YNi3Sn2 [P-62m]; DFT (PBE); lattice parameter a 9.274 Å; unit-cell parameter c 4.248 Å
Sr3Fe2O6 [I4/mmm]; DFT-LDA; lattice parameter a 3.742 Å; unit-cell parameter c 19.75 Å; theoretical density 5.653 g/cm^3; average nearest-neighbor distance ⟨dNN⟩ 2.052 Å
HfTiO4 [I-4m2], +1.5% biaxial strain in the (001) plane; DFT (PBE); lattice parameter a 3.969 Å; unit-cell parameter c 9.961 Å; theoretical density 6.144 g/cm^3; average nearest-neighbor distance ⟨dNN⟩ 2.002 Å; shortest O–neighbor distance in the first coordination shell 1.977 Å; first-shell O bond distance (max.) 2.133 Å [experimental value: unstrained HfTiO4 (Pbcn): density = 7.21 g/cm³]
CoPtNi2Si4 [Pm], uniaxial strain ε = +1% along [001]; r2SCAN meta-GGA; lattice parameter a 5.179 Å; b lattice parameter 3.349 Å; unit-cell parameter c 5.843 Å; theoretical density 7.927 g/cm^3; average nearest-neighbor distance ⟨dNN⟩ 2.297 Å; shortest Ni–neighbor distance in the first coordination shell 2.241 Å
Y3FeAu4Cd [R-3]; DFT (PBE); lattice parameter a 8.637 Å; unit-cell parameter c 18.16 Å
Hg5Se4Te [I-4m2]; DFT (PBEsol); lattice parameter a 4.414 Å; unit-cell parameter c 30.90 Å; theoretical density 7.981 g/cm^3; average nearest-neighbor distance ⟨dNN⟩ 2.682 Å
defect chalcopyrite ZnGa2Se4 [I-4], +2% biaxial strain in the (001) plane; DFT (PBEsol); lattice parameter a 5.615 Å; unit-cell parameter c 10.65 Å; theoretical density 5.151 g/cm^3; average nearest-neighbor distance ⟨dNN⟩ 2.432 Å; shortest Se–neighbor distance in the first coordination shell 2.425 Å; first-shell Se bond distance (max.) 2.468 Å [experimental value: unstrained ZnGa2Se4 (defect chalcopyrite, I-4): a = 5.496, c = 10.99 Å (298 K, structure assignment uncertain), density = 5.21 g/cm³ (structure assignment uncertain)]
CuGaSSe [Pmm2]; DFT (PBE); lattice parameter a 3.857 Å; b lattice parameter 3.913 Å; unit-cell parameter c 5.578 Å; theoretical density 4.818 g/cm^3; average nearest-neighbor distance ⟨dNN⟩ 2.353 Å; shortest S–neighbor distance in the first coordination shell 2.296 Å
InAl3As4 [Amm2]; DFT (PBEsol); lattice parameter a 4.090 Å; b lattice parameter 8.177 Å; unit-cell parameter c 11.55 Å; theoretical density 4.261 g/cm^3; average nearest-neighbor distance ⟨dNN⟩ 2.477 Å; shortest Al–neighbor distance in the first coordination shell 2.440 Å
rock-salt BaSe [Fm-3m]; DFT (PBE); lattice parameter a 6.671 Å; theoretical density 4.839 g/cm^3; average nearest-neighbor distance ⟨dNN⟩ 3.336 Å; shortest Se–neighbor distance in the first coordination shell 3.336 Å; first-shell Se bond distance (max.) 3.336 Å [experimental value: a = 6.59 Å (powder, X-ray diffraction), density = 5.02 g/cm³ (B1)]
SrLaFeTiO6 [F-43m], uniaxial strain ε = -1.5% along [111]; DFT (PBEsol); lattice parameter a 7.623 Å; theoretical density 6.393 g/cm^3; average nearest-neighbor distance ⟨dNN⟩ 2.044 Å; shortest Sr–neighbor distance in the first coordination shell 2.673 Å; first-shell Sr bond distance (max.) 2.713 Å; average strain perpendicular to the loading direction 0.433 %
GeSc2Te4 [I-4m2], (001)-plane biaxial strain: +2.4%; DFT (PBEsol); lattice parameter a 5.972 Å; unit-cell parameter c 11.48 Å; theoretical density 5.460 g/cm^3; average nearest-neighbor distance ⟨dNN⟩ 2.867 Å; shortest Sc–neighbor distance in the first coordination shell 2.834 Å; first-shell Sc bond distance (max.) 2.986 Å
Fe3CoPt3Ni5 [Pmm2]; DFT (PBE); lattice parameter a 3.687 Å; b lattice parameter 3.693 Å; unit-cell parameter c 10.99 Å; theoretical density 12.26 g/cm^3; average nearest-neighbor distance ⟨dNN⟩ 2.558 Å
spinel ZnGa2O4, uniaxial strain ε = +2.4% along [111]; DFT (PBEsol); lattice parameter a 8.387 Å; theoretical density 6.056 g/cm^3; average nearest-neighbor distance ⟨dNN⟩ 1.987 Å; shortest Zn–neighbor distance in the first coordination shell 1.978 Å; first-shell Zn bond distance (max.) 2.001 Å; average strain perpendicular to the loading direction -0.579 % [experimental value: unstrained ZnGa2O4 (Fd-3m): a = 8.338 Å (Rietveld refinement of powder diffraction); unstrained ZnGa2O4 (Fd-3m): density = 6.1544 g/cm³]
LaScAl2O6 [P4/mmm], under 5 GPa pressure; DFT (PBE); lattice parameter a 3.711 Å; unit-cell parameter c 7.407 Å; theoretical density 5.435 g/cm^3; average nearest-neighbor distance ⟨dNN⟩ 1.989 Å; shortest O–neighbor distance in the first coordination shell 1.792 Å; first-shell O bond distance (max.) 1.912 Å
ScLuO3 [P3m1]; DFT (PBEsol); lattice parameter a 3.453 Å; unit-cell parameter c 5.591 Å; theoretical density 7.707 g/cm^3; average nearest-neighbor distance ⟨dNN⟩ 2.137 Å; shortest O–neighbor distance in the first coordination shell 2.044 Å; first-shell O bond distance (max.) 2.834 Å
MnRhAuSn [F-43m], under 15 GPa pressure; DFT (PBEsol); lattice parameter a 6.209 Å; theoretical density 13.14 g/cm^3; average nearest-neighbor distance ⟨dNN⟩ 2.688 Å; average distance from the Au site to its 8 nearest neighbors 2.688 Å
ZrTi3Si2Ge2 [Pmm2], at 4 GPa; DFT (PBE); lattice parameter a 3.714 Å; b lattice parameter 7.553 Å; unit-cell parameter c 4.521 Å; theoretical density 5.713 g/cm^3; average nearest-neighbor distance ⟨dNN⟩ 2.632 Å; shortest Zr–neighbor distance in the first coordination shell 2.720 Å
InGaScAlO6 [Cm], uniaxial strain ε = -1.5% along [010]; DFT (PBEsol); lattice parameter a 11.81 Å; b lattice parameter 3.055 Å; unit-cell parameter c 6.478 Å; theoretical density 5.229 g/cm^3; average nearest-neighbor distance ⟨dNN⟩ 1.913 Å; shortest O–neighbor distance in the first coordination shell 1.792 Å
CaCO3 [Pnma], (001)-plane biaxial strain: +0.8%; r2SCAN meta-GGA; lattice parameter a 6.655 Å; b lattice parameter 8.585 Å; unit-cell parameter c 4.387 Å; theoretical density 2.652 g/cm^3; average nearest-neighbor distance ⟨dNN⟩ 1.506 Å; shortest C–neighbor distance in the first coordination shell 1.283 Å [experimental value: CaCO3 (Pnma): a = 5.743, b = 4.962, c = 7.969 Å (diffraction, on the paper's own axes); unstrained CaCO3 (aragonite, Pnma): density = 2.9 g/cm³]
Ni2Cu9In9 [P2/m]; DFT (PBE); lattice parameter a 7.310 Å; b lattice parameter 4.361 Å; unit-cell parameter c 10.66 Å; lattice angle β of the conventional cell 90.50 deg
YSc [P-6m2], +1.2% biaxial strain in the (0001) plane; DFT (PBEsol); lattice parameter a 3.487 Å; unit-cell parameter c 5.291 Å; theoretical density 3.989 g/cm^3; average nearest-neighbor distance ⟨dNN⟩ 3.324 Å; shortest Y–neighbor distance in the first coordination shell 3.324 Å; first-shell Y bond distance (max.) 3.487 Å
Be12V [I4/mmm], (001)-plane biaxial strain: -1%; DFT (PBEsol); lattice parameter a 7.147 Å; unit-cell parameter c 4.161 Å; theoretical density 2.486 g/cm^3; average nearest-neighbor distance ⟨dNN⟩ 2.139 Å; shortest V–neighbor distance in the first coordination shell 2.492 Å; first-shell V bond distance (max.) 2.732 Å [experimental value: unstrained Be12V (I4/mmm): a = 7.266 Å; unstrained Be12V (I4/mmm): density = 2.35 g/cm³]
MnCoNi6 [P4/mmm], uniaxial strain ε = -1% along [001]; DFT (PBEsol); lattice parameter a 3.499 Å; unit-cell parameter c 6.933 Å; theoretical density 9.118 g/cm^3; average nearest-neighbor distance ⟨dNN⟩ 2.445 Å; shortest Co–neighbor distance in the first coordination shell 2.435 Å; first-shell Co bond distance (max.) 2.474 Å
ZrHfGe2Si2 [C2], uniaxial strain ε = -2.25% along [001]; DFT (PBEsol); lattice parameter a 5.102 Å; b lattice parameter 8.728 Å; unit-cell parameter c 5.057 Å; theoretical density 7.915 g/cm^3; average nearest-neighbor distance ⟨dNN⟩ 2.643 Å; shortest Si–neighbor distance in the first coordination shell 2.643 Å
BaMgSi [P4/nmm]; DFT (PBEsol); lattice parameter a 4.589 Å; unit-cell parameter c 7.753 Å; theoretical density 3.859 g/cm^3; average nearest-neighbor distance ⟨dNN⟩ 3.002 Å [experimental value: a = 4.61, c = 7.87 Å (anti-PbFCl type), density = 3.76 g/cm³ (anti-PbFCl type, from cell volume, X-ray)]
tetragonal Mo2B [I4/mcm]; DFT-LDA; lattice parameter a 5.464 Å; unit-cell parameter c 4.699 Å; theoretical density 9.599 g/cm^3; average nearest-neighbor distance ⟨dNN⟩ 2.346 Å [experimental value: a = 5.543 Å (tetragonal), density = 9.26 g/cm³ (tetragonal)]
Ti2CCl2 MXene; rVV10; lattice parameter a 3.247 Å; unit-cell parameter c 8.630 Å; theoretical density 3.765 g/cm^3; average nearest-neighbor distance ⟨dNN⟩ 2.312 Å [experimental value: a = 3.228, c = 8.697 Å (powder XRD)]
wurtzite InP [P63mc], (11-20)-plane biaxial strain: -1%; DFT (PBEsol); lattice parameter a 4.123 Å; unit-cell parameter c 6.735 Å; theoretical density 4.841 g/cm^3; average nearest-neighbor distance ⟨dNN⟩ 2.528 Å; shortest P–neighbor distance in the first coordination shell 2.528 Å; first-shell P bond distance (max.) 2.535 Å [experimental value: InP (P63mc): a = 4.142, c = 6.801 Å (nanostructure, X-ray diffraction); unstrained InP (F-43m): density = 4.79 g/cm³ (300 K)]
Hf3ZrO8 [Amm2], (001)-plane biaxial strain: +1.6%; DFT (PBE); lattice parameter a 3.655 Å; b lattice parameter 7.308 Å; unit-cell parameter c 10.42 Å; theoretical density 9.003 g/cm^3; average nearest-neighbor distance ⟨dNN⟩ 2.082 Å; shortest O–neighbor distance in the first coordination shell 2.077 Å
NbWTe4, two-dimensional structure, uniaxial strain of +1.5% in the sheet plane, transverse to the shortest primitive vector; DFT (PBEsol); lattice parameter a 3.510 Å; b lattice parameter 6.204 Å; average nearest-neighbor distance ⟨dNN⟩ 2.729 Å; distance between the outermost atomic planes 3.820 Å; shortest W–neighbor distance in the first coordination shell 2.715 Å; first-shell W bond distance (max.) 2.732 Å
BaSrSnTiO6 [Pmmm], uniaxial strain ε = +0.5% along [001]; DFT (PBEsol); lattice parameter a 4.025 Å; b lattice parameter 5.662 Å; unit-cell parameter c 5.720 Å; theoretical density 6.211 g/cm^3; average nearest-neighbor distance ⟨dNN⟩ 2.148 Å; shortest Sr–neighbor distance in the first coordination shell 2.822 Å